compound & symmetry & system & method & remark & result & expt. \\
\hline
KBiF6 & Ia-3, cubic & Rb-for-K substitution, 1 in 4 & PBE0@PBE & doubtful & calculated largest energy gap near the Fermi level 5.799 eV & - \\
Ga1 In2 P3 & P3m1, #156 & - & HSE03 & - & calculated largest energy gap near the Fermi level 1.263 eV; calculated energy separation between the highest filled and lowest empty states 1.263 eV & - \\
Ge1 Si5 & P-3m1, #164 & point defect Al_Ge, 1/8 substitution & BLYP & - & calculated largest energy gap near the Fermi level 0.505 eV; calculated energy separation between the highest filled and lowest empty states 0.000 eV & - \\
WZ aluminum arsenide & - & neutral point defect Vac_As, 36-atom host supercell & HSE06 & - & calculated largest energy gap near the Fermi level 1.100 eV; calculated energy separation between the highest filled and lowest empty states 0.000 eV; total magnetization of the cell 1 μB; max. atomic spin moment ms 0.131 μB & undoped AlAs (F-43m): band gap 2.16 eV \\
Hf2ZrS6 & - & neutral S vacancy (next to 3 Hf) in a sheet, 27-atom cell & HSEsol & - & calculated largest energy gap near the Fermi level 1.988 eV; calculated energy separation between the highest filled and lowest empty states 0.231 eV & - \\
HgTe (mercury telluride) & P3_221, #154 & neutral point defect Vac_Te, +2.25% biaxial strain in the (0001) plane, 24-atom supercell & HSE06 & - & calculated largest energy gap near the Fermi level 1.221 eV; calculated energy separation between the highest filled and lowest empty states 1.221 eV & undoped HgTe (phase not stated): band gap 0.0 eV (zero-gap material) \\
diamond cubic silicon & - & neutral point defect Si_i, 32-atom host supercell & SCC-DFTB (tight binding) & - & calculated largest energy gap near the Fermi level 1.292 eV; calculated energy separation between the highest filled and lowest empty states 0.000 eV & undoped Si (diamond cubic, Fd-3m): band gap 1.1 eV \\
YAlO3 (yttrium orthoaluminate) & R3, #146 & point defect P_O (next to 2 Al), dopant: P, 16.7% & PBE & - & calculated largest energy gap near the Fermi level 2.313 eV; calculated energy separation between the highest filled and lowest empty states 0.108 eV & - \\
Cl4 Mg1 Zn1 & - & point defect Cu_Zn in a sheet, dopant: Cu, 25% & HSE06+D3(BJ) & - & calculated largest energy gap near the Fermi level 3.073 eV; calculated energy separation between the highest filled and lowest empty states 2.928 eV; total magnetization of the cell 1 μB; max. atomic spin moment ms 0.657 μB & - \\
ReNCl4 (rhenium nitride tetrachloride) & I4, #79 & neutral point defect Vac_Re, 24-atom host supercell & HSE06@PBE & doubtful & calculated largest energy gap near the Fermi level 1.075 eV & - \\
PtS2 (platinum disulfide) & - & isolated sheet, at an in-plane biaxial strain of +2% & GFN1-xTB (tight binding) & - & calculated largest energy gap near the Fermi level 1.470 eV; calculated energy separation between the highest filled and lowest empty states 1.470 eV & - \\
Cd1 Mg1 O3 Zn1 & Imm2, #44 & neutral point defect Vac_Cd, 30-atom host supercell & LDA & - & calculated largest energy gap near the Fermi level 1.126 eV; calculated energy separation between the highest filled and lowest empty states 0.000 eV & - \\
MgO (magnesium oxide) & Fm-3m, #225 & - & PW91 & - & calculated largest energy gap near the Fermi level 4.792 eV; calculated energy separation between the highest filled and lowest empty states 4.792 eV & band gap 7.8 eV (direct) \\
GeSi5N8 & Pm & O substituting for N (site 6 of 8), 1 in 16 & r²SCAN & - & calculated largest energy gap near the Fermi level 3.936 eV; calculated energy separation between the highest filled and lowest empty states 0.000 eV & - \\
Ge1 Si3 & R3m, #160 & +1% biaxial epitaxial strain on (0001), i.e. {111} referred to the cubic parent cell & HSE03 & doubtful: the step to a band edge, which was taken from another method's bands, may not hold here & calculated largest energy gap near the Fermi level 1.053 eV; calculated energy separation between the highest filled and lowest empty states 1.053 eV & - \\
Al1 In2 O6 Y1 & R3, #146 & point defect Ce_Y, dopant: Ce, 25% & HSEsol & - & calculated largest energy gap near the Fermi level 3.016 eV; calculated energy separation between the highest filled and lowest empty states 0.798 eV; total magnetization of the cell 1 μB; max. atomic spin moment ms 0.908 μB & - \\
Al4 As3 P1 & Amm2, #38 & point defect Sn_Al (next to 2 As and 2 P), 1/32 substitution & PBEsol & - & calculated largest energy gap near the Fermi level 1.190 eV; calculated energy separation between the highest filled and lowest empty states 0.000 eV & - \\
GaAlTe2 & - & neutral Ga-on-Te antisite (next to 3 Ga) in a sheet, under -0.8% of biaxial strain in its plane, 36-atom cell & HSEsol & - & calculated largest energy gap near the Fermi level 0.926 eV; calculated energy separation between the highest filled and lowest empty states 0.125 eV; max. atomic spin moment ms 0.150 μB & - \\
wurtzite cadmium sulfide & - & point defect Au_Cd, 1/18 substitution & r²SCAN & - & calculated largest energy gap near the Fermi level 1.129 eV; calculated energy separation between the highest filled and lowest empty states 0.000 eV & undoped CdS (P63mc): band gap 2.42 eV \\
ZB gallium arsenide & - & point defect Ge_Ga, 1/16 substitution & PBEsol & - & calculated largest energy gap near the Fermi level 0.202 eV; calculated energy separation between the highest filled and lowest empty states 0.000 eV & undoped GaAs (F-43m): band gap 1.43 eV (bulk) \\
Cd3SiO5 & P4/nmm & neutral O vacancy (2-fold site), 36-atom cell & HSE06@PBE & - & calculated largest energy gap near the Fermi level 1.670 eV; calculated energy separation between the highest filled and lowest empty states 1.670 eV & - \\
Ge3 N8 Si3 & Pm, #6 & neutral point defect Vac_Si (site 2 of 3), 42-atom host supercell & HSE06@PBE & - & calculated largest energy gap near the Fermi level 2.272 eV; calculated energy separation between the highest filled and lowest empty states 1.114 eV; total magnetization of the cell 4 μB; max. atomic spin moment ms 0.333 μB & - \\
Cd2 S5 Zn3 & Cm, #8 & neutral point defect Zn_i, 30-atom host supercell & HSE06@PBE & - & calculated largest energy gap near the Fermi level 1.324 eV; calculated energy separation between the highest filled and lowest empty states 1.324 eV & - \\
MgSnSTe & R3m & As substituting for S, 1 in 13 & r²SCAN & - & calculated largest energy gap near the Fermi level 0.492 eV; calculated energy separation between the highest filled and lowest empty states 0.000 eV & - \\